{"formula": "rhombohedral Cs2O", "sg": "R-3m", "case": "-3% biaxial strain in the (0001) plane", "xc": "DFT (PBE)", "theoretical lowest direct bandgap [eV]": 1.027, "observed": "unstrained Cs2O (R-3m): smallest direct gap = 2.2 eV (powder, 4.2 K, optical absorption)"}
{"formula": "rhombohedral Al2InGaSe6", "sg": "R3", "case": "at 6 GPa", "xc": "DFT (PBEsol)", "unit-cell edge length a [angstrom]": 6.408, "lattice parameter c [angstrom]": 17.16, "crystal density [g cm⁻³]": 5.817, "average nearest-neighbor distance [angstrom]": 2.484, "avg. NN distance at the Se site (4 neighbors) [angstrom]": 2.560}
{"formula": "monoclinic InTe", "sg": "C2/m", "case": "at 1.5 GPa", "xc": "PBE+D3(BJ)", "mean atomic volume [Å³ per atom]": 28.6, "observed": "InTe (Fm-3m) at ambient pressure: volume = 29.22 Å³/atom (diffraction)"}
{"formula": "In2Sb2S3Te3", "case": "sheet", "xc": "DFT (PBEsol)", "average nearest-neighbor distance [angstrom]": 2.704, "out-of-plane distance between the outermost atoms [angstrom]": 7.184, "unit-cell edge length a [angstrom]": 4.021, "lattice constant b [angstrom]": 6.918, "avg. NN distance at the In site (6 neighbors) [angstrom]": 2.815}
{"formula": "SnS", "sg": "P63/mmc", "xc": "RPBE", "formation energy per atom [eV per atom]": -0.30, "observed": "SnS (Pnma): formation enthalpy = -100 kJ/mol (298 K)"}
{"formula": "nisbite (NiSb2)", "xc": "DFT (PBEsol)", "remark": "without LO-TO splitting", "top zone-centre optical mode [cm^-1]": 245}
{"formula": "α-MnTe", "case": "-3% biaxial strain in the (0001) plane, other dimensions held", "xc": "DFT (PBEsol)", "Fermi velocity averaged over the Fermi surface [10⁵ m/s]": 3.390, "maximum local spin moment [μ_B]": 3.765, "observed": "unstrained MnTe (NiAs type, P63/mmc): ordered moment = 5 μB (for Mn)"}
{"formula": "BiTe", "sg": "P-3m1", "xc": "rVV10", "G_Hill [GPa]": 19.28, "Hill-averaged Young's modulus [GPa]": 48.81, "elastic stiffness constant C11 [GPa]": 67.34, "elastic stiffness constant C12 [GPa]": 20.03, "elastic stiffness constant C13 [GPa]": 25.05, "elastic stiffness constant C33 [GPa]": 42.87}